Mo2 Ta1 W1 (space group C2/m) by BEEF-vdW → D(E) averaged from about 0.2 eV below to about 0.2 eV above EF 0.420 states/eV per atom, Fermi velocity averaged over the Fermi surface 7.256 10⁵ m/s
H2 Lu2 Se1 Te1 (space group P-6m2), (1,1) superlattice by PBEsol → elastic constant C33 181.4 GPa, elastic constant C44 76.47 GPa, VRH Poisson's ratio 0.184, speed of sound (longitudinal, polycrystalline) 4.339 km s⁻¹, vt (polycrystal) 2.699 km s⁻¹, Debye temperature from elastic constants 350.1 K
C2 Hf1 Si1 (space group Pmc2₁) by SevenNet-0 (machine-learned potential) → atomic volume 12.8 A^3/atom
Co6 Ge1 Si2 Zn3 (space group Cmmm), +2% (001) biaxial strain by PBEsol → D(E) averaged from about 0.4 eV below to about 0.4 eV above EF 0.573 states/eV per atom, energy relative to the unstrained structure 2.133 meV/atom, ⟨σ∥⟩ (tension positive) 2.160 GPa
Cd2 Hg1 Se1 Te2 (space group Imm2) by r2SCAN-L → effective mass of electrons 0.04 m_0
Ge4 Hf1 V4 W2 Zr1 (space group I4mm) by PET-OMat-S (machine-learned potential) (remark: without LO-TO splitting) → highest Γ-point phonon frequency 310 cm-1
La1 Lu1 P1 S1 (space group R3m) by PBEsol → D(E) averaged from about 0.2 eV below to about 0.2 eV above EF 0.326 states/eV per atom, Fermi velocity averaged over the Fermi surface 7.053 10⁵ m/s, Voigt–Reuss–Hill shear modulus 54.47 GPa, polycrystalline Young's modulus (Hill) 136.2 GPa, elastic constant C11 158.3 GPa, elastic constant C12 44.77 GPa
Al2 Ga1 In3 N6 (space group P3m1), -1.2% (0001) biaxial strain by HSE06 (remark: without LO-TO splitting) → highest Γ-point phonon frequency 824 cm-1
Cu2 Ge1 Te3 (space group Imm2), -2% (010) biaxial strain by r2SCAN+SOC → D(E) averaged from about 0.2 eV below to about 0.2 eV above EF 0.130 states/eV per atom, energy relative to the unstrained structure 7.183 meV/atom, ⟨σ∥⟩ (tension positive) -2.183 GPa
Ba2 Ir1 O6 Zn1 (space group Fm-3m), +2% (001) biaxial strain by HSE06 (remark: not the ground state) → calculated energy band gap 1.53 eV
Cd2 La2 N1 Sb2 (space group I4/mmm) by PBEsol → compression modulus 61 GPa
Al5 Co1 Zr1 (space group P4/mmm) by AM05 → formation enthalpy -0.49 eV/atom
cubic double perovskite Sr₂AlNbO₆, uniaxial strain ε = +4.5% along [111] by r2SCAN → static k value 32.2; vs measured: unstrained Sr2AlNbO6 (Fm-3m): static permittivity = 18.7 (polycrystal, 90 K, capacitance bridge)
Cu1 Ge1 Ni1 (space group Amm2) by SevenNet-l3i5 (machine-learned potential) → lowest zone-center optical phonon frequency (negative if imaginary) 39.64 cm-1
Au1 Ca2 Co3 (space group R-3m), +2% (10-10) biaxial strain by r2SCAN → atomic volume 17.6 A^3/atom
ZrAu4Zn3 (space group P4/mmm) by PET-OMAD-S (machine-learned potential) → elastic constant C44 43.03 GPa, VRH Poisson's ratio 0.414, speed of sound (longitudinal, polycrystalline) 3.445 km s⁻¹, vt (polycrystal) 1.319 km s⁻¹, Debye temperature from elastic constants 175.1 K